{"compound": "SnFeSi", "space_group": "I4/mmm", "method": "HSE06", "remark": "doubtful", "incompressibility [GPa]": 91}
{"compound": "bismuth triselenide", "space_group": "C2/m", "measured": "Bi2Se3 (R-3m): volume 28.38 Å³/atom (diffraction)", "method": "r²SCAN+D3(BJ)-ATM+SOC", "volume [Å³ per atom]": 29.0}
{"compound": "Ga4N3P", "space_group": "P-43m", "system": "on the lattice of Al4N3P", "method": "r²SCAN+D3(BJ)-ATM", "calculated band gap Eg [eV]": 0.18}
{"compound": "rutile SnO2", "space_group": "P42/mnm", "system": "+3% shear strain between [001] and [110]", "measured": "unstrained SnO2 (tetragonal, P42/mnm): band gap 3.54 eV (300 K)", "method": "HSEsol", "calculated Eg (direct) [eV]": 2.666}